antifluorite lithia, +2.4% (110) biaxial strain, out-of-plane dimension fixed by r²SCAN (remark: without LO-TO splitting) -> highest zone-center phonon 528 cm⁻¹; vs observed: unstrained Li2O (antifluorite, Fm-3m): highest zone-centre phonon 520 cm⁻¹ (powder, Raman spectroscopy)